According to HISS+SOC, Ba3Ga2WO9 (P-3m1, no. 164) has a calculated minimum vertical band gap of 4.568 eV. At the r2SCAN level, Sr2Ni4SiGe3 (Amm2) shows a density of 6.206 g cm⁻³, an average nearest-neighbor distance of 2.494 Å, a lattice parameter a of 5.848 Å, a b of 5.839 Å, a unit-cell parameter c of 10.28 Å and an average distance between Si and its 4 nearest neighbours of 2.271 Å. At the PBEsol level, CsRbBr2 (P4/mmm, no. 123) shows a calculated bandgap energy of 4.22 eV. At the SevenNet-0 (machine-learned potential) level, Zr3Mo (Immm, no. 71) (remark: doubtful: it relaxed to a cell whose proportions differ from the given one's by over 8%; without LO-TO splitting) shows a highest optical phonon frequency at Γ of 179 cm-1. At the HSE06 level, MgCd2S3 (Cmc21) shows a calculated minimum vertical band gap of 2.969 eV. According to HSE06, PdP2O6 (Pmna, no. 53) (uniaxial strain ∥ [100]: +3%) has a lattice parameter a of 12.82 Å, a b of 4.616 Å, a unit-cell parameter c of 4.319 Å, a density of 3.436 g cm⁻³, an average nearest-neighbor distance of 1.572 Å and a minimum first-shell distance around O of 1.492 Å. Experimentally, PdP2O6 (Pmna) has a = 12.472, b = 4.571, c = 4.233 Å (diffraction, on the paper's own axes). At the AK13 level, AgCuCdSiS4 (I-4, no. 82) shows an average high-frequency dielectric constant of 5.598 and a long-wavelength index of refraction (isotropic average) of 2.366. According to r2SCAN, InGa2Al2P5 (Imm2) has a mean atomic volume of 21.4 Å³/atom.